{"formula": "KInBr2", "sg": "Pmmn", "xc": "hybrid DFT (HSE06)", "computed smallest direct band-gap energy Eg,dir [eV]": 3.22}
{"formula": "K2TiWO6", "sg": "R3m", "xc": "DD-r2SCANH with spin-orbit coupling", "computed band-gap energy [eV]": 3.96}
{"formula": "intermetallic LaHoZn2", "sg": "Fm-3m, cubic", "xc": "PBEsol, at 300 K with vibrations", "PBEsol volume at room temperature including vibrational effects [Å3/atom]": 23.48}
{"formula": "intermetallic Ti2WAl", "sg": "Fm-3m, cubic", "xc": "DFT (r2SCAN)", "calculated density [g cm⁻³]": 8.00, "energy relative to competing phases [meV atom⁻¹]": 21, "E_coh [eV per atom]": 5.50, "N(EF) [per eV per atom]": 0.73}
{"formula": "RbLi2AcF6", "sg": "P4/mmm", "xc": "DFT (r2SCAN)", "optical dielectric constant": 2.40, "wavenumber of the lowest optical phonon at the Γ point [cm⁻¹]": 67, "highest zone-centre phonon wavenumber with the longitudinal-optical (LO) correction [cm⁻¹]": 533, "average polar-mode frequency ⟨ω⟩ [cm⁻¹]": 120}
{"formula": "scandium chromium carbide (ScCrC2)", "sg": "P6_3/mmc, hexagonal", "xc": "DFT (r2SCAN)", "solar-weighted absorptance of a planar surface [%]": 48, "localized surface plasmon resonance quality factor −ε1/ε2 at 800 nm": 0.00, "reflectance at 800 nm [%]": 51, "T_vis (daylight, 10 nm thick film) [%]": 38, "reflectance difference between polarizations at 800 nm [points]": 7, "intermediate-to-maximum principal plasma frequency ratio": 0.65}
{"formula": "rubidium gold oxide (Rb3AuO)", "sg": "P6_3/mmc, hexagonal", "xc": "r2SCAN+rVV10", "magnetic moment per atom [μB/atom]": 0.00}
{"formula": "LiBa2AgPo4", "sg": "P-4m2", "xc": "r2SCAN+rVV10", "computed band-gap energy [eV]": 0.00}
{"formula": "LaBi3O4S2", "sg": "Pm", "xc": "DFT-PBEsol", "calculated density [g cm⁻³]": 8.31}
{"formula": "dysprosium rhenium boride (DyReB2)", "sg": "Pnma, orthorhombic", "xc": "DFT (r2SCAN)", "E_f [eV per atom]": -0.61}
{"formula": "molybdenum oxide (MoO2)", "sg": "I4_1/amd, tetragonal", "measured": "MoO2 (P21/c): volume 10.83 Å³/atom (diffraction)", "xc": "DFT (r2SCAN)", "volume per atom [Å3/atom]": 10.7}
{"formula": "intermetallic Ba5Tl5Pb", "sg": "P-6m2, hexagonal", "xc": "DFT (r2SCAN)", "magnetic moment per atom [μB/atom]": 0.00}
{"formula": "CsInF4", "sg": "P4/mmm", "xc": "DD-r2SCANH with spin-orbit coupling", "difference between the lowest direct and fundamental band gaps (E_dir − Eg) in DD-r2SCANH [eV]": 0.85}
{"formula": "intermetallic PaOs2", "sg": "I-42d, tetragonal", "xc": "PBEsol, quasi-harmonic to first order", "orientationally averaged linear TEC α at room temperature (GGA-PBEsol) [×10⁻⁶ K⁻¹]": 7.5, "mean linear CTE (300–1000 K, PBEsol) [×10⁻⁶ K⁻¹]": 7.8, "GGA-PBEsol mean Grüneisen coefficient at room temperature": 2.38}
{"formula": "LaSeCl", "sg": "Pnma, orthorhombic", "xc": "r2SCAN+rVV10", "computed band-gap energy [eV]": 2.84}
{"formula": "potassium rhodium germanide (K3RhGe)", "sg": "P4/nmm, tetragonal", "xc": "DFT (r2SCAN)", "volume per atom [Å3/atom]": 44.9}